When Co substituting for Rh in YRh2Si2 (I4/mmm) (1 in 10) is calculated with rSCAN (remark: doubtful: it includes the strain energy of another functional's geometry), the substitution energy E_sub is 1.1 eV.
We ran TPSS on the (1 0 0) surface plane of tetragonal germania (8.8 Å thick film) (remark: doubtful: it includes the strain energy of another functional's geometry) and found that its γ_surf is 0.9 J/m².
When SnSi3 (R3m) is calculated with PBEsol, the unit-cell edge length a is 4.036 Å and the lattice constant c is 39.66 Å.
We ran MACE-MPA-0 (machine-learned potential) on the (0 1 0) surface plane of orthorhombic Fe3CoPtNi (Amm2) (5.6 Å thick film) and found that its γ_surf is 2.2 J/m².
When a neutral missing Si atom (Va_Si) in Mn5Si3-type pentavanadium trisilicide (simulation box of 32 atoms) is calculated with r2SCAN (remark: doubtful: a missing or small moment may come from starting with too little spin, or none), the DOS near E_F (about ±0.4 eV) is 0.790 states/eV per atom.
When monoclinic InGaAl4P4As2 (C2) is calculated with r2SCAN, the hole effective mass (harmonic mean over directions) is 0.294 m₀, the highest zone-center phonon frequency of the computed cell is 427.6 cm^-1 and the excess enthalpy over a mechanical mixture of Imm2 GaAl2P2As and Imm2 InAl2P2As is 1.664 meV atom⁻¹.
We ran LAK on the (11-20) surface plane of trigonal ordered Cd0.5Hg0.5Te (P3m1) (9.2 Å thick film) (remark: doubtful: it includes the strain energy of another functional's geometry) and found that its γ_surf is 0.2 J/m².
When the (0 0 1) surface plane of FeSi-type ruthenium monosilicide (9.5 Å thick film) is calculated with PET-OMat-S (machine-learned potential), the γ_surf is 2.1 J/m².
When cubic TiMoNi4 (F-43m) is calculated with PBEsol, the unit-cell edge length a is 6.596 Å.
When a neutral W-on-Mo antisite in MoWO6 (P4mm) (32-atom cell) is calculated with r2SCAN, the average nearest-neighbor outward relaxation at the defect site is 0.009 Å and the greatest distance moved by any host atom is 0.016 Å.
We ran AM05 on a (10-10)-oriented film of Fe2Ni (approx. thickness: 10 Å, orientation: {211} (parent cubic basis)) and found that its WF is 3.9 eV.
We ran PET-OMat-S (machine-learned potential) on a neutral Al-on-Sb antisite defect (Al_Sb) in cubic ordered Al0.75In0.25Sb (P-43m) (supercell size: 32 atoms, reference: pure elements) and found that its defect formation enthalpy ΔH_f is 2.0 eV.
We ran PBEsol on rhombohedral YGa3O6 (R3) and found that its E_f is -2.3 eV atom⁻¹.
When Mg6AlB3S12 (Pm) is calculated with PBE, the m_e* is 1.18 m₀.
We ran PBEsol on Al substituting for Si (site 2 of 2) in SnGeSi2O8 (P1) (1 in 4) and found that its net magnetic moment of the simulation cell (spin only) is 1 Bohr magnetons and its maximum site-projected spin moment is 0.221 Bohr magnetons.
We ran SevenNet-0+D3(BJ) (machine-learned potential) on In2SeS (P-3m1) (remark: without LO-TO splitting) and found that its ω_max(Γ) is 280 cm^-1.
We ran PBE on a neutral missing Cl atom (V_Cl) (5-fold site) in orthorhombic Li2MnCl4 (Fmmm) (simulation box of 28 atoms) and found that its average nearest-neighbor outward relaxation at the defect site is 0.247 Å and its greatest distance moved by any host atom is 0.295 Å.
When the (11-20) surface plane of trigonal Sc3C2F (P-3m1) (6.6 Å thick film) is calculated with PBEsol, the ionisation energy is 3.3 eV.
When the (10-10) surface plane of lonsdaleite (carbon) (P6_3/mmc) (4.3 Å slab, dangling bonds saturated with H) is calculated with PBE+D3(BJ), the surface energy referenced to the bulk and molecular H2 is -0.480 J/m².
We ran PBE on orthorhombic IrNiSi2 (Pmn2_1) and found that its mean atomic volume is 14 Å^3/atom.
When the (101) surface of CuO (P42/mmc) (5.0 Å film) is calculated with BLYP+U (remark: doubtful: it includes the strain energy of another functional's geometry), the γ_surf is 0.3 J/m².
When MnP-type platinum monogermanide is calculated with WC (remark: doubtful: it includes the strain energy of another functional's geometry), the E_f is -0.4 eV atom⁻¹. In the lab, it shows a formation enthalpy of -91 kJ/mol (by direct synthesis calorimetry).
We ran rSCAN on CaF2-type nickel disilicide and found that its DOS near E_F (about ±0.4 eV) is 0.265 states/eV per atom.
We ran LDA on the (0 1 0) surface plane of monoclinic ordered GeS0.5Se0.5 (Cm) (5.8 Å thick film) (remark: doubtful: it includes the strain energy of another functional's geometry) and found that its γ_surf is 0.5 J/m².
We ran PBEsol on trigonal ordered HgS0.5Se0.5 (P3m1) and found that its unit-cell edge length a is 4.248 Å, its lattice constant c is 6.953 Å, its mass density is 7.829 g cm⁻³, its average nearest-neighbor distance ⟨d_NN⟩ is 2.576 Å and its min. internuclear distance is 2.548 Å.
We ran PBE on the (1 0 0) surface plane of monoclinic gallium(III) oxide (11.9 Å thick film) (remark: doubtful: it includes the strain energy of another functional's geometry) and found that its γ_surf is 0.4 J/m².
When the (0 0 1) surface plane of orthorhombic WCr2Si6 (C222) (6.4 Å thick film) is calculated with PBEsol (remark: doubtful), the WF is 4.4 eV.
When Sn4SiGe3 (Pm) is calculated with PBE, the DOS near E_F (about ±0.4 eV) is 0.042 states/eV per atom.
We ran PBE on the (1 1 0) surface plane of orthorhombic ordered SnS1.5Te0.5 (Imm2) (10.9 Å thick film) and found that its average nearest-neighbor distance ⟨d_NN⟩ is 2.619 Å, its vertical distance between the film's topmost and bottommost nuclei is 9.333 Å and its min. internuclear distance is 2.497 Å.
We ran rev-vdW-DF2 on monoclinic PbSnO2 (P2_1/m) and found that its mean atomic volume is 19 Å^3/atom.
When Pt4AlGa7 (P-43m) is calculated with r2SCAN, the highest zone-center phonon frequency of the computed cell is 273.1 cm^-1 and the excess enthalpy over a mechanical mixture of Fm-3m PtGa2 and Fm-3m PtAl2 is -3.719 meV atom⁻¹.
When the (1 1 0) surface plane of cubic cadmium telluride (F-43m) (11.6 Å thick film) is calculated with HSE06, the computed min. direct gap is 2.144 eV. When bulk CdTe (F-43m) is measured, the band gap is 1.5 eV (bulk).